Computed values

Within HSE06, as a correction to r2SCAN+rVV10, the (110) surface of cubic Pb2MgTeO6 (remark: about 0.4 eV less on a face of like energy; the crystal distorts in a learned potential) is found to have an IP (HSE06, most stable facet) of 6.91 eV and a HSE06 electron affinity of 2.69 eV.
Sr3Hf2O7 (Ccce) was studied in the study of doping limits (r2SCAN, against HSE06's band edges), where its p-type dopability limit above the valence band edge equals 1.10 eV.
The (010) surface of Fe8Ni (C2/m) was studied in DFT (r2SCAN), where its surface energy γ equals 2.52 J/m^2.
Within DFT (r2SCAN), the (101) surface of Ti5VC3 (C2/m) is found to have a work function φ of 3.73 eV.
The (001) surface of LiCdBO3 (P-1) was studied in r2SCAN+rVV10 (remark: about 0.3 eV less on a face of like energy), where its χ (semilocal DFT) equals 3.11 eV and its semilocal ionisation potential IP = E_vac − E_V equals 6.26 eV.
Within DFT (r2SCAN), Ca3In2As4 (Pnnm) is found to have a formation energy of -1.04 eV per atom.
The (310) surface of CaPd4Sb2 (P42/mnm) was studied in DFT (r2SCAN), where its surface energy γ equals 0.98 J/m^2.
Ge incorporated on the As sublattice in uzonite (As4S5) was studied in r2SCAN+rVV10, against HSE06's band edges, where its deepest defect transition level, from the nearer of the VBM and CBM equals 1.20 eV, its E_C − E_D equals 1.99 eV and its acceptor transition level of the dopant relative to the valence-band maximum equals 1.20 eV.
RbTlO (C2/m) was studied in r2SCAN+rVV10, where its V/N equals 24.8 Å³ per atom.
Within GW (G0W0 from HSE06), Hg3CdTe4 (P-43m) (start: HSE06) is found to have a computed band-gap energy of 0.57 eV.
The (11-20) surface of RuB (P-6m2) was studied in DFT (r2SCAN), where its work function φ equals 4.29 eV.
In the lab, Ge2SeS (alloy, Pnma) shows a band gap of 1.28 eV (optical absorption). Within hybrid DFT (HSE06), Ge2SeS (P21/m) is found to have a computed band-gap energy of 1.53 eV.
NiAlSi (F-43m) was studied in DFT (r2SCAN), where its V/N equals 13.7 Å³ per atom.
CuIn3Sb2Te2 (Cm) was studied in r2SCAN+rVV10, where its volumetric mass density equals 5.81 g/cc, its E_compound − E_competing phases equals 34 meV/atom and its cohesion energy equals 3.07 eV per atom.
Within DFT (r2SCAN), BaNd2Mn2O7 (I4/mmm) (remark: 4f moments left out; the magnetic order is undecided) is found to have a maximum atomic magnetic moment μ_max of 3.37 Bohr magnetons, a saturation magnetisation μ_0M_s of 0.60 T, a modulus of the electron spin polarization P(E_F) of 100 % and a ferromagnetic stabilization energy relative to the lowest competing magnetic order of 0.0 meV per magnetic atom.
Ba16Ag8Sc7AlO32 (I4/mmm) was studied in DFT (r2SCAN), where its V/N equals 17.6 Å³ per atom.
Within DFT (r2SCAN), Zn2InGaO5 (P63/mmc) is found to have a volumetric mass density of 6.22 g/cc, an E_compound − E_competing phases of 16 meV/atom and a cohesion energy of 4.31 eV per atom.
Within an optimally tuned hybrid (PBE-based, with a spin-orbit correction), Ruddlesden–Popper Ba3Sn2O7 is found to have a computed energy difference ΔE_g between the smallest direct and fundamental band gaps using the optimally tuned (OT) hybrid of 0.26 eV.
Within DFT (r2SCAN), Sc2Rh5Sn (Pbam) is found to have a net magnetization of 0.00 μ_B/atom.
Rh3InSnSe2 (R-3m) was studied in r2SCAN+rVV10, where its incompressibility equals 117 GPa.
BaBi2O4 (C2/m) (scheme: MBD-FI, parts: layers) was studied in HSE06+TS (on r2SCAN+rVV10's structures), where its E_exf (HSE06+TS) equals 28.8 meV/Å^2.
Ba3IrAu (P21/m) was studied in DFT (r2SCAN), where its V/N equals 37.0 Å³ per atom.
monoclinic fergusonite LuNbO4 was studied in r2SCAN+rVV10, where its volumetric mass density equals 7.79 g/cc, its E_compound − E_competing phases equals -112 meV/atom and its cohesion energy equals 7.24 eV per atom.
CaAl2O4 (P21/m) was studied in r2SCAN with spin-orbit coupling, ΔSCF scaled to measurement, where its A-band (¹S_0 → ³P_1) absorption energy E_A of trivalent bismuth equals 4.10 eV and its photon energy of Bi³⁺ luminescence equals 3.32 eV.